We ran PBEsol on zinc orthosilicate (Zn₂SiO₄) [I4/mmm, #139] and found that its effective mass of electrons is 0.27 m_e. When corundum-type diindium trioxide is calculated with PBEsol, the theoretical density is 7.253 g/cc, the average nearest-neighbor distance is 2.129 Å, the a is 5.507 Å, the cell length c is 14.52 Å and the average distance from the In site to its 6 nearest neighbors is 2.192 Å. Experimentally, it has a density of 7.311 g/cm³ (hexagonal) and a = 5.487, c = 14.51 Å (diffraction). When Zn4Te2SSe [P1] is calculated with PBEsol, the effective mass of electrons is 0.10 m_e. When Zn6SSe3Te2 [P3m1] is calculated with PET-OMat-S (machine-learned potential), the formation enthalpy is -0.6 eV atom⁻¹.